DFT results

Formula & Space group & Theory & Result & measured \\
\hline
GaAlTiO$_{5}$ & Pnma & hybrid DFT (HSE06) & calculated minimum direct band gap 5.82 eV & - \\
CuGa$_{15}$As$_{15}$At & Cm & r²SCANh & calculated minimum direct band gap 0.88 eV; density 5.47 g/cm³; energy relative to the most stable decomposition products 79 meV/atom & - \\
GaGe2Te & P-3m1 & hybrid DFT (HSE06) & calculated minimum direct band gap 0.90 eV; calculated E$_{g}$ (with SOC) 0.75 eV & - \\
Y20Hf9N32 & R32 & hybrid DFT (HSE06) & calculated minimum direct band gap 1.70 eV; density 7.38 g/cm³; energy relative to the most stable decomposition products 60 meV/atom & - \\
Ga$_{2}$GeO$_{5}$ & Pnma & hybrid DFT (HSE06) & calculated minimum direct band gap 4.37 eV; density 5.07 g/cm³; energy relative to the most stable decomposition products 17 meV/atom & Ga2GeO5 (Pnnm): density = 4.98 g/cm³ \\
Ba$_{3}$CrO$_{5}$ & I4/mcm & r²SCAN+U & calculated minimum direct band gap 1.78 eV & - \\
CsYTe$_{4}$ & P4/nbm & hybrid DFT (HSE06) & calculated minimum direct band gap 1.50 eV; calculated E$_{g}$ (with SOC) 0.65 eV & - \\
beta-Li3N & P63/mmc & hybrid DFT (HSE06) & calculated minimum direct band gap 3.34 eV; density 1.74 g/cm³; energy relative to the most stable decomposition products -261 meV/atom & Li3N (P6/mmm): density = 1.28 g/cm³ \\
GaAlSb2 & R3m & HSE06+D3 & calculated minimum direct band gap 1.21 eV; calculated E$_{g}$ (with SOC) 0.98 eV; density 5.07 g/cm³; energy relative to the most stable decomposition products 4 meV/atom & - \\
Sr$_{3}$Ca$_{2}$As$_{3}$ & P6$_{3}$/mcm & r²SCANh & calculated minimum direct band gap 0.62 eV; density 4.01 g/cm³; energy relative to the most stable decomposition products 34 meV/atom & - \\
MnSc$_{14}$HfO$_{24}$ & P$\bar{1}$ & hybrid DFT (HSE06) & calculated minimum direct band gap 3.92 eV & - \\
Y$_{3}$Ta$_{7}$O$_{22}$ & P321 & hybrid DFT (HSE06) & calculated minimum direct band gap 4.47 eV; density 7.49 g/cm³; energy relative to the most stable decomposition products 14 meV/atom & - \\
Ba$_{4}$Al$_{6}$O$_{13}$ & R32 & hybrid DFT (HSE06) & calculated minimum direct band gap 5.20 eV & - \\
La2Zn2O5 & Pnma & DFT (r2SCAN) & calculated minimum direct band gap 2.27 eV & - \\
Bi$_{2}$B$_{3}$Br$_{3}$ & I4/mcm & hybrid DFT (HSE06) & calculated minimum direct band gap 2.04 eV & - \\
MoRe$_{2}$As$_{7}$ & I4/mmm & hybrid DFT (HSE06) & calculated minimum direct band gap 1.51 eV & - \\
TlSr2MnMoReO12 & C2/c & hybrid DFT (HSE06) & calculated minimum direct band gap 2.04 eV & - \\
Li$_{5}$Ba$_{6}$Cu$_{5}$MgGe$_{4}$Si$_{2}$S$_{24}$ & P1 & hybrid DFT (HSE06) & calculated minimum direct band gap 3.02 eV & - \\
ordered Mg$_{0.75}$Cd$_{0.25}$Te & I$\bar{4}$2m & HSE06+D3 & calculated minimum direct band gap 3.00 eV; calculated E$_{g}$ (with SOC) 2.71 eV; density 4.45 g/cm³; energy relative to the most stable decomposition products 53 meV/atom & Mg0.75Cd0.25Te (alloy, F-43m): band gap = 2.8 eV (film) \\
Sc3AsS3 & I4132 & hybrid DFT (HSE06) & calculated minimum direct band gap 0.77 eV; calculated E$_{g}$ (with SOC) 0.70 eV & - \\
KCuP$_{2}$S$_{6}$ & I4/mcm & hybrid DFT (HSE06) & calculated minimum direct band gap 2.30 eV & - \\
Fr$_{2}$O & Fd$\bar{3}$m & hybrid DFT (HSE06) & calculated minimum direct band gap 1.78 eV; calculated E$_{g}$ (with SOC) 1.62 eV & - \\
CaMgAsI & P$\bar{3}$m1 & hybrid DFT (HSE06) & calculated minimum direct band gap 3.23 eV & - \\
α-Al$_{2}$O$_{3}$ & - & DFT (r2SCAN) & calculated minimum direct band gap 7.13 eV & band gap = 8.8 eV (α (sapphire)) \\